compound & space group & case & theory & remark & result & measured \\
\hline
K1 S2 Y1 & R$\bar{3}$m, no. 166 & - & HSE06 & - & theoretical widest gap near the Fermi level 3.381 eV; theoretical gap between filled and empty levels 3.381 eV & K1 S2 Y1 (R-3m): optical gap 4.01 eV (at room temperature, from photoluminescence excitation spectra, on an Eu-doped single crystal) \\
Ga3 Hf3 Ti2 & P6$_{3}$/mcm, no. 193 & neutral titanium vacancy (VTi), 32-site supercell & PBEsol & - & density of states within about 0.4 eV of the Fermi level 0.934 states/eV per atom & - \\
M'-type YTaO$_{4}$ & - & nitrogen substituting for oxygen (NO) (4-fold site), 12.5% N doping & HSE06@PBE & - & theoretical widest gap near the Fermi level 2.557 eV; theoretical gap between filled and empty levels 1.462 eV; net spin moment of the cell 1 μB; largest spin moment on one atom 0.227 μB & undoped YTaO4 (P2/c): band gap 5.1 eV (powder, absorption edge and luminescence excitation) \\
Sb4 Se3 Te3 & Pm, no. 6 & nanosheet, 1-layer & LDA & doubtful: it includes the strain energy of another functional's geometry & energy of formation -0.08 eV/atom & - \\